Formula, Case, Method, Remark, Calculated band gap [eV], measured
monoclinic AgO, -0.8% biaxial strain in the (001) plane, HSE06@PBE, "doubtful: the step to a band edge, which was taken from another method's bands, may not hold here", 0.57, unstrained AgO (P21/c): band gap = 1.1 eV (upper end of a quoted experimental range)